compound, symmetry, system, theory, atomic volume [Å^3/atom], observed
La2WO6, #12, -, PBEsol, 14.3, "La2WO6 (Pmn21): volume 15.04 Å³/atom (298 K, diffraction)"
C18H10F3NO6S4, P-1, at 3 GPa, rVV10, 10.0, "C18H10F3NO6S4 (P-1) at ambient pressure: volume 11.74 Å³/atom (300 K, diffraction)"
CaLaGaPb, #38, -, r²SCAN, 30.2, -
ScTi2Cr3, #123, +3.6% (001) biaxial strain, SevenNet-l3i5 (machine-learned potential), 15.5, -